ordered Al0.25Ga0.75P [P-43m]
functional: r2SCAN
harmonic mean of the directional hole effective masses: 0.263 mₑ

Cd3SeTe2 [I-4m2]
functional: PBEsol
harmonic mean of the directional hole effective masses: 0.124 mₑ

fluorite-type SrCl2 [Fm-3m], -2% biaxial strain in the (001) plane
functional: PBE
harmonic mean of the directional hole effective masses: 1.049 mₑ
E_strained − E_unstrained: 5.658 meV per atom
mean in-plane normal stress in the tension-positive convention: -1.602 GPa

Sc2GeSb2Se7 [P-3m1], -0.75% (0001) biaxial strain
functional: rev-vdW-DF2
remark: doubtful
harmonic mean of the directional hole effective masses: 0.594 mₑ

ordered In0.5Ga0.5S [P-6m2], in the unit cell of InGaSe2
functional: LDA
harmonic mean of the directional hole effective masses: 0.602 mₑ

PbGeO2 [P4/nmm]
functional: r2SCAN
remark: doubtful
harmonic mean of the directional hole effective masses: 1.151 mₑ

Ga4Al2P5As [Cm], +1% biaxial strain in the (001) plane
functional: RPBE
harmonic mean of the directional hole effective masses: 0.266 mₑ
E_strained − E_unstrained: 1.851 meV per atom
mean in-plane normal stress in the tension-positive convention: 1.367 GPa

Hf2Pb3O7 [I4/mmm]
functional: LAK
harmonic mean of the directional hole effective masses: 0.597 mₑ

ordered Hf0.5Ti0.5GeO4 [Pm], +1.6% axial strain in the [010] direction
functional: PBEsol
remark: doubtful
harmonic mean of the directional hole effective masses: 3.528 mₑ

NbOBrI, two-dimensional crystal
functional: LAK
remark: doubtful
harmonic mean of the directional hole effective masses: 2.345 mₑ

ordered Ba0.5Sr0.5TiO3 [Fm-3m], +1.2% (001) biaxial strain
functional: PBEsol
remark: doubtful
harmonic mean of the directional hole effective masses: 1.142 mₑ

HfGeSi4N8 [F-43m]
functional: GLLB-SC
remark: doubtful
harmonic mean of the directional hole effective masses: 1.550 mₑ

In2GaAl3N6 [P31m], +2.4% uniaxial strain along [0001], other dimensions held
functional: PBE
harmonic mean of the directional hole effective masses: 0.428 mₑ
E_strained − E_unstrained: 6.964 meV per atom
stress along the uniaxial loading direction (positive for tension): 7.497 GPa

ordered Hf0.5Zr0.5O2 [P-4m2]
functional: WC
remark: doubtful
harmonic mean of the directional hole effective masses: 1.594 mₑ

Ag2Ta8O21 [C2/m]
functional: PBEsol
harmonic mean of the directional hole effective masses: 2.721 mₑ

CsCNTe [Pnma]
functional: PBEsol
remark: doubtful
harmonic mean of the directional hole effective masses: 1.637 mₑ

Sn3CdO4 [P4mm]
functional: r²SCAN+D3(BJ)
harmonic mean of the directional hole effective masses: 0.918 mₑ

Zr3SiO8 [P-43m]
functional: r2SCAN
remark: doubtful
harmonic mean of the directional hole effective masses: 3.035 mₑ

SnCdSi2O7 [C2]
functional: r²SCAN+rVV10
harmonic mean of the directional hole effective masses: 1.832 mₑ

AlGa2PAs2 [P3m1], biaxially strained by +1.5% in the (11-20) plane, cell otherwise fixed
functional: SCAN
harmonic mean of the directional hole effective masses: 0.153 mₑ
E_strained − E_unstrained: 6.001 meV per atom
mean in-plane normal stress in the tension-positive convention: 2.706 GPa

HfMgO3 [C2/m]
functional: PBE
harmonic mean of the directional hole effective masses: 3.024 mₑ
Hill-averaged shear modulus GH: 38.56 GPa
modulus of elasticity (Hill average): 102.1 GPa
ν_VRH: 0.323
isotropic aggregate VP: 4.816 km s⁻¹

alpha-quartz SiO2, +2.4% (0001) biaxial strain
functional: PBE
remark: doubtful
harmonic mean of the directional hole effective masses: 3.542 mₑ

ordered Ge1.5Si1.5N4 [R3], +1.5% axial strain in the [0001] direction
functional: RPBE
remark: doubtful
harmonic mean of the directional hole effective masses: 1.365 mₑ

ScK3F6 [Fm-3m], in the unit cell of K3FeF6
functional: PBEsol
remark: doubtful
harmonic mean of the directional hole effective masses: 4.919 mₑ

FeLaO3 [P3m1]
functional: PW91+U
harmonic mean of the directional hole effective masses: 1.644 mₑ
largest atomic spin magnetic moment: 4.248 μ_B
experimental value: FeLaO3 (Pnma): ordered moment 4.4 μB (for Fe, 110 K, neutron powder diffraction)

SnO2 [P42/nmc]
functional: mBJ
harmonic mean of the directional hole effective masses: 1.216 mₑ

Be4CdS5 [R3m]
functional: PBEsol
harmonic mean of the directional hole effective masses: 0.714 mₑ

ordered Mg0.5Zn0.5SiO3 [Cm], +2% axial strain in the [010] direction
functional: optB88-vdW
remark: doubtful
harmonic mean of the directional hole effective masses: 2.381 mₑ

cubic ZrPbO3 [Pm-3m]
functional: r2SCAN
remark: doubtful
harmonic mean of the directional hole effective masses: 1.579 mₑ

half-Heusler CoTiSb
functional: r2SCAN
harmonic mean of the directional hole effective masses: 0.706 mₑ
experimental value: hole mass 0.59 m_e (half-Heusler C1b, single crystal, light holes, ARPES)

AlInScN3 [Imm2]
functional: PBEsol
harmonic mean of the directional hole effective masses: 0.522 mₑ

CdSnO2 [P4mm]
functional: PBE+D3(BJ)
harmonic mean of the directional hole effective masses: 0.686 mₑ